Simulation summary

| compound | space group | case | lab value | functional | remark | result |
|---|---|---|---|---|---|---|
| RuCo3Si8 | C2/m | at 3 GPa | - | AM05 | - | density of states N(E) averaged over approximately EF ± 0.4 eV 0.395 states/eV per atom |
| NbS8W3 | - | two-dimensional crystal | - | RPBE | - | work function Φ 5.61 eV |
| Cu2F4OV | Cmcm | - | - | PBE+U | - | ΔEf -2.09 eV atom⁻¹ |
| Co3Pd2Si10 | R-3m | - | - | PET-OMat-S (machine-learned potential) | - | ΔEf -0.36 eV atom⁻¹ |
| HfSiO4 | I41/amd | - | volume 10.73 Å³/atom (diffraction) | MACE-MPA-0 (machine-learned potential) | - | mean atomic volume 11.0 A^3/atom |
| bcc Al | - | - | Al (Fm-3m): volume 16.60 Å³/atom (diffraction) | PET-OMat-S (machine-learned potential) | - | mean atomic volume 17.1 A^3/atom |
| Al3CNi9 | P4/mmm | at 6 GPa | - | GGA-PBEsol | - | density of states N(E) averaged over approximately EF ± 0.4 eV 0.605 states/eV per atom |
| ferroelectric LiO3Ta | - | +2.4% biaxial strain parallel to (0001) | - | GLLB-SC | doubtful | me* 1.27 m_0 |